Calculations on Ba2CaTe3 (space group P-3m1) with r2SCAN yield a density of 4.828 g/cm³, a mean distance to the nearest neighbour of 3.386 Å, a lattice constant a of 4.830 Å, a lattice constant c of 11.88 Å and a mean distance from the Te site to its 6 nearest neighbours of 3.423 Å.
Calculations on GeAs4S7 (space group P-3m1) (on the lattice of GeSb4S7) with TASK yield a mean electron effective mass of 0.23 m_e.
With r2SCAN, we obtain for Al9NiRu2Ta4 (space group P4mm) (-1.5% biaxial strain in the (001) plane) a lattice constant a of 3.843 Å, a lattice constant c of 16.22 Å, a density of 8.509 g/cm³, a mean distance to the nearest neighbour of 2.701 Å, a shortest distance from Ta to its first shell of neighbours of 2.662 Å and a longest distance from Ta to its first shell of neighbours of 2.941 Å.
With r2SCAN, we obtain for Ru3AgCo3 (space group R3m) (remark: doubtful) a volume of 13 Å³/atom.
With r2SCAN, we obtain for Fe3WSi2 (space group P4/mmm) (at 3 GPa) a volume of 11 Å³/atom.
With PBEsol, we obtain for Al5GaAs6 (space group Pmm2) (-1.2% biaxial strain in the (001) plane) a volume of 23 Å³/atom.
Calculations on AgNiAs (space group F-43m) with optB88-vdW yield a bulk modulus of 104 GPa.
Calculations on Cu3VZr2 (space group P4/mmm) with PET-OMat-S (machine-learned potential) (remark: without LO-TO splitting) yield a highest zone-center phonon frequency of 209 cm-1.
Calculations on Cu2Pt3Rh2 (space group R3m) (at 8 GPa) with PBEsol yield a density of states within about 0.2 eV of the Fermi level of 1.207 states/eV per atom.
Calculations on V2SnTe3Se3 (space group P3m1) with MACE-MPA-0 (machine-learned potential) (remark: doubtful: it includes the strain energy of another functional's geometry) yield a formation energy of -0.4 eV/atom.
Calculations on UO2H2 (space group R-3m) with HSE06+D3(BJ) yield a computed smallest direct gap of 4.154 eV.
Calculations on Cr6AgSe8 (space group R-3) (on the lattice of Mo6AgSe8) with PBEsol+DMFT yield a computed band gap of 0.0 eV.
Calculations on SnAuCo2 (space group P4/mmm) (-2% biaxial strain in the (100) plane) with LDA yield a density of states within about 0.2 eV of the Fermi level of 0.933 states/eV per atom, a mean Fermi velocity of 2.001 10⁵ m/s, a spin polarisation near the Fermi level of -49.01 %, a largest spin moment on one atom of 0.561 μB, an energy relative to the unstrained cell of 11.83 meV/atom and a mean in-plane stress, positive in tension of -7.009 GPa.
With PBEsol, we obtain for BiCuS (space group P1) a density of states within about 0.2 eV of the Fermi level of 0.157 states/eV per atom.
As measured, C6F6 (I41/a) has a volume of 12.62 Å³/atom (125 K, diffraction). With r2SCAN+D3(BJ), we obtain for C6F6 (space group P21/c) a volume of 12 Å³/atom.
Calculations on Pb5S2SeTe2 (space group I4mm) with r2SCAN yield a reflectance at 589 nm of 48.89 %, a refractive index at 589 nm of 5.045, an extinction coefficient at 589 nm of 1.716, a refractive index at 193 nm of 1.102 and an extinction coefficient at 193 nm of 1.668.
With r2SCAN, we obtain for Co7Fe (space group P4/mmm) a formation energy of 0.0 eV/atom.
With SG4, we obtain for WTa7 (space group C2/m) (+6.75% shear strain between [010] and [001]) a density of states within about 0.2 eV of the Fermi level of 1.153 states/eV per atom.
With MACE-MPA-0 (machine-learned potential), we obtain for Mg5Pt6Al (space group Immm) a volume of 16 Å³/atom.
Calculations on NiCs2Br5 (space group P4/mmm) with HISS yield a computed band gap of 1.3 eV.
With rSCAN, we obtain for Rh4Cr (space group I4/m) a net magnetic moment of 0.3 μB/atom.
With PET-OMat-S (machine-learned potential), we obtain for Li8Sn (space group I4/mmm) a shear modulus (Hill average) of 7.90 GPa, a Young's modulus (Hill average) of 20.85 GPa, an elastic constant C11 of 43.68 GPa, an elastic constant C12 of 0.92 GPa, an elastic constant C13 of 9.88 GPa and an elastic constant C33 of 45.07 GPa.
Calculations on C7H5NO5 (space group P-1) with r2SCAN+D4 yield a formation energy of -0.4 eV/atom.
With rVV10, we obtain for ZrSi3S8 (space group C2/m) a volume of 20 Å³/atom.